1. Au₃Pd₃Sn₂ (#25), -0.8% biaxial strain in the (001) plane: DFT-r2SCAN a 4.657 Å, unit-cell edge length b 5.910 Å, c lattice constant 5.042 Å, ρ_calc 13.73 g/cm3, mean nearest-neighbour distance 2.835 Å, shortest Pd–neighbor distance in the first coordination shell 2.809 Å
2. GeSSe, atomically thin sheet: PET-OMAD-S (machine-learned potential) formation energy -0.21 eV/atom
3. NiRu₂ (#12), -1.5% biaxial strain in the (001) plane: MACE-MPA-0 (machine-learned potential) mean atomic volume 12.7 Å³ per atom
4. Zn₃Zr (#194): DFT-PBE density of electronic states g(E) within roughly 0.2 eV on either side of the Fermi level 0.438 states/eV per atom
5. bismuth sodium titanate (#99), +1% biaxial strain in the (001) plane: DFT-r2SCAN (remark: doubtful) electron band mass 0.86 m_0
6. AlBiO₃ (#155): RPBE calculated E_g 1.36 eV
7. WMoS2Se2 (P-6m2), +1% biaxial strain in the (0001) plane: GFN1-xTB (tight binding) (remark: doubtful: it relaxed to a cell whose proportions differ from the given one's by over 8%) frequency of the lowest Γ-point optical mode (negative values denote imaginary frequencies) 22.95 cm^-1
8. Ge₄S₂SeTe, atomically thin sheet: DFT-PBEsol harmonic mean of the directional hole effective masses 0.185 m_0
9. Ge₂IrNi (#31), +0.5% biaxial strain in the (001) plane: DFT-PBE mean atomic volume 15.1 Å³ per atom
10. Ag₅MnV (#8): DFT-PBEsol (remark: not the ground state) a 9.028 Å, unit-cell edge length b 3.938 Å, c lattice constant 6.376 Å, ρ_calc 9.528 g/cm3, mean nearest-neighbour distance 2.799 Å, angle between the a and c axes of the conventional cell 97.19 deg
11. InN₂Sc (#156): DFT (LDA) calculated E_g 1.57 eV
12. cobalt monoboride (#62), -2.4% uniaxial strain along [100]: SevenNet-l3i5 (machine-learned potential) mean atomic volume 7.7 Å³ per atom [experiment: unstrained CoB (Pnma): volume = 7.86 Å³/atom (diffraction)]
13. Sc3Al2BN6 (C2/m): DFT-PBEsol (remark: without LO-TO splitting) top zone-centre optical mode 1301 cm^-1
14. SSeZn₂ (#38): HSE03 calculated smallest valence-to-conduction band gap at the same k-point 2.330 eV
15. Se₄WZr (#31): DFT (LDA) calculated E_g 0.00 eV
16. Ca2TiMoO6 (I4/m), on the lattice of Sr2TiMoO6: rSCAN calculated E_g 0.00 eV